Calculated properties

HSE06+D3 gives Hg2BeTe3 [Cmc21] a magnetic moment of 0.00 Bohr magnetons per atom.

DFT-r2SCAN gives the (112) surface of Sr2Si5N8 [Pmn21] (remark: may be polar) a surface energy γ of 2.07 J/m2.

DFT-r2SCAN predicts that Lu4Zr3O12 [P-1] has a κ_L along the highest-κ direction at 300 K (r2SCAN, BTE) of 5.63 W/mK.

DFT-r2SCAN gives the (101) surface of ThV4O12 [Pbcn] an ionization potential of 8.48 eV.

DFT-r2SCAN predicts that chalcopyrite BeGeAs2 has an elastic shear modulus of 58 GPa and an E-modulus of 140 GPa.

the study of a defect (r2SCAN+rVV10, against HSE06's band edges) predicts that In vacancy in In3AlGeSiAs4 [Cm] has a formation energy of the defect with the Fermi level at mid-gap, under growth conditions that favour it of 2.17 eV.

Boltzmann equation in r2SCAN+U predicts that BaCu2O4 [C2/m] (temperature: 300) has a r2SCAN+U BTE lattice thermal conductivity κ_lat at 300 K, averaged over x, y and z of 9.63 W/mK, a r2SCAN+U phonon thermal conductivity at 300 K in the direction of poorest heat conduction of 2.05 W/mK, a lattice thermal conductivity anisotropy κ_max/κ_min at 300 K (r2SCAN+U) of 11.6, an average frequency-normalised phonon broadening at 300 K at the r2SCAN+U level of 2.1 % and a proportion of κ_lat due to intermode phonon tunnelling at 300 K (Boltzmann transport, r²SCAN+U) of 4.83 %.

DFT-r2SCAN predicts that TiTaO3N(10-2) surface [P21] has a surface energy γ of 1.40 J/m2.

DFT-r2SCAN predicts that RbPbNb3MoO12 [Cm] has a theoretical density of 5.60 g/cc and an atomization energy per atom of 5.94 eV per atom.

DFT-HSE06 gives Ca3MgTe4 [Pm-3m] a calculated minimum vertical gap between the valence and conduction bands of 0.98 eV.

r2SCAN, from the Fermi surface predicts that Sb3Te4 [R-3m] has a mean plasma energy ħω_p from r²SCAN of 5.47 eV.

TASK predicts that YIn2N3 [Cmc21] has a calculated smallest vertical gap minus fundamental gap at the TASK level of 0.08 eV.

DFT-r2SCAN gives Li2CN2(10-11) surface [R-3] a surface energy γ of 0.51 J/m2.

optB86b-vdW gives YSbTe4 [Pccm] a theoretical density of 6.71 g/cc, a ΔE vs. competing phases of 37 meV/atom and a density of states at the Fermi energy of 0.28 per eV per atom.

DFT-HSE06 predicts that B2AsP [P-4m2] has a calculated band gap E_g of 1.80 eV.

DFT-r2SCAN gives SnGeTe2 [Cm] a volume of 30.5 Å³ per atom.

RPBE against the same mixture relaxed again gives Sr7LaPt2 [C2] (compare: mixture) a ΔE_RPBE vs. competing-phase mixture of 26 meV/atom.

r2SCAN, intrinsic part, bands filled at 300 K gives Pt2BiS [P4/nmm] an intrinsic spin Hall conductivity calculated with r²SCAN of 357 ħ/e S/cm and a SHC for spin along the spin-current direction (r2SCAN) of 94 ħ/e S/cm.

DFT-r2SCAN gives TaZn3(100) surface [Pm-3m] a surface energy γ of 2.15 J/m2.

r2SCAN+rVV10 gives LiAl6Si [R-3m] a magnetic moment of 0.00 Bohr magnetons per atom.

r2SCAN+rVV10 predicts that the (112) surface of BeSiN2 [P-4m2] has a surface energy γ of 2.95 J/m2.

DFT-r2SCAN predicts that Cs2CdTiO4 [I-4] has a bulk modulus B of 48 GPa.

DFT-r2SCAN gives Ba2MgTaO6 [Fm-3m] a magnetic moment of 0.10 Bohr magnetons per atom.

r2SCAN+D4 gives the (103) surface of HfCl [P4/nmm] (remark: perhaps lowered by a distortion) a surface energy γ of 0.24 J/m2.

r2SCAN, from the Fermi surface predicts that Ti2InN [R-3m] has a mean plasma frequency of 3.37 eV.

DFT-HSE06 gives BeGaAsTe [R3m] a HSE06 conduction-band complexity factor of 1, an effective mass m* of electrons along the axis of smallest mass from the HSE06 hybrid functional of 0.10 m₀, a m_e* (HSE06, heaviest direction) of 0.18 m₀, a smallest HSE06-calculated vertical energy difference between the electron band and the next band near the CB edge of 0.40 eV, an assured electron Fermi-surface complexity factor N_v*K* at the HSE06 level of 1 and an assured m*_DOS,e (HSE06) of 0.12 m₀.

DFT-r2SCAN predicts that ErMn4Fe2Sn6(111) surface [Cmm2] has a surface energy γ of 1.00 J/m2.

When NbN (phase not stated) is measured, the work function is 3.92 eV. DFT-PBEsol gives NbN(01-18) surface [R-3m] a work function φ of 3.38 eV.

DFT-r2SCAN gives MgTi3N4 [Pm-3m] a width of the transparency window above the lowest plasmon of 0.00 eV, a width of the photon-energy interval showing hyperbolic behaviour of 0.00 eV, a CIELAB chroma of 19, a lightness in CIE L*a*b* colour space of 50, a CIELAB a* of -4 and a b* of -19.

DFT-HSE06 predicts that MgGeSb2 [I-42d] has a calculated band gap E_g of 1.00 eV.

Measurements on Ta (Im-3m) find a shear modulus of 69 GPa (annealed). Measurements on Ta (P42/mnm) find a Young's modulus of 188 GPa (film, nanoindentation). DFT-r2SCAN predicts that β-Ta [P42/mnm] has an elastic shear modulus of 66 GPa and an E-modulus of 178 GPa.

r2SCAN+U with independent particles and r2SCAN+U's gap, where absorption reaches 1 per μm gives LaMoO4 [C2/c] (remark: 0.74 eV above the gap) an E(α = 1 μm⁻¹) of 1.86 eV.